## tetragonal LaAg2Al2 (space group I4/mmm)
r²SCAN+D3(BJ)+SOC results
mean atomic volume: 21.1 Å³/atom

## monoclinic Li2Sn2Se3 (space group C2/m)
DFT-LDA results
mean atomic volume: 22.3 Å³/atom

## cubic scandium chloride (ScCl3) (space group Pm-3m)
DFT-LDA results
mean atomic volume: 28.7 Å³/atom
lab value: ScCl3 (R-3): volume = 26.11 Å³/atom (293 K, diffraction)

## tetragonal Si3GeSn2 (space group I-4m2)
PET-OMat-S (machine-learned potential) results
mean atomic volume: 25.9 Å³/atom

## Zn4SSe3 (space group P-43m), at 6 GPa
PET-MAD-S 1.6+D3(BJ) (machine-learned potential) results
mean atomic volume: 20.0 Å³/atom

## tetragonal Ti6Zn2AlIn3 (space group I4mm)
PET-OMAD-S (machine-learned potential) results
mean atomic volume: 16.8 Å³/atom

## tetragonal ScInAl2N4 (space group P-4m2), ε_biax = +1.2% in the (100) plane
GGA-PBEsol results
mean atomic volume: 12.7 Å³/atom

## monoclinic CaMg3Se4 (space group Cm), pressure: 2 GPa
HSE results
mean atomic volume: 25.4 Å³/atom